According to the study of adsorption in HSE06 (starting from r2SCAN's structures), the (010) surface plane of ZnCu3LiSi2S7 (Cc) (slab: large) (remark: at this coverage) has a ΔE_H* (HSE06) of -0.07 eV.
According to r2SCAN, the (015) surface plane of Al2Ti (Immm) has a surface energy per unit area of 1.31 J/m².
At the RPBE level, the (010) surface plane of NiZrMg2 (Cmcm) (slab: large) shows a RPBE adsorption energy of H of -0.24 eV, an energy of adsorption of CO (GGA-RPBE) of -0.42 eV and a DFT-RPBE adsorption energy of atomic hydrogen minus that of CO of 0.17 eV.
According to r2SCAN, Co2TaScSb2 (I-42d) has a mean atomic volume of 17.7 Å^3/atom.
At the PBEsol level, In5Nb3Ta9C8 (Pmm2) shows a mean atomic volume of 14.2 Å^3/atom.
According to r2SCAN, Sc4Ce3N8 (R-3m) has a total magnetic moment per atom of 0.00 μB per atom.
At the vdW-DF-cx level, lead selenide (Cmcm) shows a heat of formation of -0.51 eV/atom. In experiments on PbSe (Fm-3m), the formation enthalpy is -99.26 kJ/mol, or -0.5144 eV/atom (powder, oxide-melt solution calorimetry).
At the PBEsol level, the (02-21) surface plane of Ga2NiCoGe (P3m1) (non-spin-polarized) shows a surface energy per unit area of 1.48 J/m².
According to r2SCAN, the (31-2) surface plane of Mo3LiB8 (C2/m) has a surface energy per unit area of 1.82 J/m².
At the the study of adsorption in HSE06 (starting from r2SCAN's structures) level, the (011) surface of MnP-type IrSi (Pnma) shows a ΔE_H* (HSE06) of -0.61 eV, a CO adsorption energy (HSE06) of -1.41 eV and an atomic hydrogen adsorption energy minus CO adsorption energy with the HSE06 hybrid functional of 0.81 eV.
At the a learned potential, on slabs that it relaxed and DFT didn't level, SrIr3O6 (C2/m) shows a mean surface energy γ of the equilibrium morphology (slabs relaxed by ML force field, not by DFT) of 1.35 J/m², an area fraction of the dominant facet family in the Wulff shape (MLIP-relaxed slabs, no DFT relaxation) of 26 %, an equilibrium morphology flatness from MLFF-optimised slabs without DFT re-optimisation of 1.58, an elongation of the equilibrium crystal shape from slabs relaxed with a machine-learned potential rather than DFT of 1.05 and a sphericity of the equilibrium crystal shape from slabs relaxed with a machine-learning potential rather than DFT of 0.90.
According to r2SCAN, Mo17Ti3FeNiS39 (P1) has a heat of formation of -0.95 eV/atom.
At the r2SCAN level, AgY4Na3Se4S4 (Cm) shows a mass density of 4.24 g/cm³, an energy relative to competing phases of 22 meV per atom and a cohesive energy of the solid of 4.69 eV/atom.
At the r2SCAN+rVV10 level, SnTi5Ag12S18 (P1) shows a mean atomic volume of 19.8 Å^3/atom.
According to r2SCAN+rVV10, InGaSe2 (P63mc) has a compression modulus of 29 GPa.
According to r2SCAN, AlCuLiBS4 (Pc) has a shear modulus G of 39 GPa and a Young's modulus E of 100 GPa.